Calculated properties

[HSE06@PBE] InGaN2 in P-4m2, +5.4% shear strain between [110] and [001]: computed VBM–CBM gap = 1.26 eV [measured: In0.5Ga0.5N (alloy, wurtzite, P63mc): band gap = 1.75 eV (film, 295 K, optical absorption)]
[HSE06@PBE] CdCl2 in P-4m2: computed VBM–CBM gap = 4.23 eV [measured: CdCl2 (phase not stated): band gap = 6.7 eV (35 K, approximate, onset of interband transition above exciton peak, reflectance)]
[GGA-PBEsol] keatite (silica): computed VBM–CBM gap = 5.61 eV [measured: SiO2 (phase not stated): band gap = 9.0 eV (indirect)]
[PBEsol0] Si3Ge2Sn in P3m1: computed VBM–CBM gap = 1.25 eV
[rev-vdW-DF2] SnGeBi4S8 in C2/m: computed VBM–CBM gap = 0.52 eV
[HSE] TiSnS3Se in P3m1 (remark: doubtful: the step to a band edge, which was taken from another method's bands, may not hold here): computed VBM–CBM gap = 0.53 eV
[HSE] YIn3N4 in Cmmm: computed VBM–CBM gap = 0.55 eV
[GGA-PBEsol] LiAgCuS2 in C2/m: computed VBM–CBM gap = 0.00 eV
[HSE03] niobium pentoxide in C2/m: computed VBM–CBM gap = 3.75 eV [measured: Nb2O5 (phase not stated): band gap = 3.49 eV]
[GGA-PBE] HfGe3O8 in Cmmm: computed VBM–CBM gap = 1.92 eV
[HSE06@PBE] Na2TaNbO6 in P4/mmm, shear strain of +3.38% between the [001] and [100] directions: computed VBM–CBM gap = 3.56 eV
[revPBE] NiAuMg2 in P4/mmm, ε_biax = -1% in the (110) plane: computed VBM–CBM gap = 0.00 eV